First-principles data

compound  symmetry  case  method  remark  result  observed
InAlN2(11-20)  P3m1  9.9 Å slab  PBE+D3  -  IP 5.3 eV  -
α-SrSi2  -  -  PBEsol  -  volume 23 A^3/atom  volume 23.26 Å³/atom (diffraction)
cubic Cs2SnBr6  -  -  PBEsol  -  volume 35 A^3/atom  -
HAl5O8  P63mc  substitutional Ge impurity at the Al site (site 1 of 3), on 1 of 10 sublattice sites  HSE06  doubtful  total magnetic moment per cell 0.500 Bohr magnetons; largest local magnetic moment (spin contribution) 0.098 Bohr magnetons  -
molybdite (MoO3)  -  2D form, thickness of 2 layers  r2SCAN+rVV10  -  cleavage energy Ecl 0.4 J/m2  -
β-GaAlO3(001)  C2/m  5.6 Å slab  PBE+D4  -  IP 7.2 eV  -
TlNaF2  R-3m  -  HSE03  -  calculated largest eigenvalue gap in the neighborhood of the Fermi level 3.174 eV; calculated occupied-unoccupied gap 3.174 eV  -
ScAl2GaO6  R3  -  WC  doubtful: it includes the strain energy of another functional's geometry  ΔHf -3.1 eV per atom  -